Simulation summary

Zn5Co (Cm) / DFT-r2SCAN / theoretical band gap 0.0 eV
OsO5P (C2/c) / DFT-r2SCAN / theoretical band gap 0.7 eV
TeSe (I4/m) / r2SCAN+rVV10 / theoretical band gap 0.0 eV [measured: Se0.5Te0.5 (alloy, P3121): optical gap 0.75 eV (approximate, nominal composition, optical absorption)]
CrInRbCl6 (C2) / DFT-HSE06 / theoretical band gap 3.0 eV
Na2KBS3 (Pmmn) / DFT-HSE06 / theoretical band gap 3.5 eV
C19H16BrP (P2_1) / r2SCAN+rVV10 / theoretical band gap 2.7 eV
Ba9Ge4O (I4/m) / DFT-HSE06 / theoretical band gap 0.4 eV
Rb3U2O5F2 (Cmcm) / r2SCAN+U / theoretical band gap 1.3 eV
RbS2IO8 (C2/m) / DFT-HSE06 / theoretical band gap 4.2 eV
GaSr2AsSe5 (Cmc2_1) / DFT-HSE06 / theoretical band gap 1.7 eV
MnNiSi (Pnma) / DFT-r2SCAN / theoretical band gap 0.0 eV
In3YSm2Te6 (C2/m) / DFT-HSE06 (remark: 4f levels left out) / theoretical band gap 0.1 eV
TlZnInF6 (Imma) / DFT-HSE06 / theoretical band gap 5.9 eV
Mn6Mg4CsO15 (Im-3m) / DFT-HSE06 / theoretical band gap 0.0 eV
Rb2Rh(CO3)2 (C2/m) / DFT-HSE06 / theoretical band gap 2.5 eV
zirconium disulfide (C2/m) / DFT-HSE06 / theoretical band gap 1.8 eV [measured: ZrS2 (P-3m1): band gap 1.82 eV]
PbRaBr4 (P4/mmm) / DFT-HSE06 / theoretical band gap 3.5 eV
La2Fe2Sn2C (C2/m) / DFT-r2SCAN / theoretical band gap 0.0 eV
Sn2Ca5 (Cccm) / DFT-HSE06 / theoretical band gap 0.1 eV
SnAu3Ba2 (Pmm2) / DFT-r2SCAN / theoretical band gap 0.0 eV
rubidium hexafluorohafnate (P-3m1) / DFT-HSE06 / theoretical band gap 9.5 eV
PuCuBaO5 (C2/c) / DFT-HSE06 / theoretical band gap 1.7 eV
Y3Pt4Ga2 (C2/m) / DFT-r2SCAN / theoretical band gap 0.0 eV
Ba2CoAs2O8 (P-1) / r2SCAN+U / theoretical band gap 3.7 eV
Hg2Cs3Br5Cl2 (I4/mmm) / DFT-HSE06 / theoretical band gap 0.7 eV
brownmillerite Fe2Sr2O5 (Pbcm) / DFT-HSE06 / theoretical band gap 3.2 eV [measured: Fe2Sr2O5 (Ima2): band gap 2.0 eV (film, optical transmission edge)]
YbEuH2Br2 (P4mm) / DFT-r2SCAN / theoretical band gap 0.4 eV
Hf4CaS8 (R-3m) / DFT-r2SCAN / theoretical band gap 0.0 eV
Ba4N2HCl (R-3m) / r2SCAN+rVV10 / theoretical band gap 1.2 eV
SnAl2Ca5 (I4/mcm) / DFT-r2SCAN / theoretical band gap 0.0 eV
Al2Ga2SrBa (P4mm) / DFT-r2SCAN / theoretical band gap 0.0 eV
AlLiB2O5 (C2/c) / DFT-r2SCAN / theoretical band gap 6.0 eV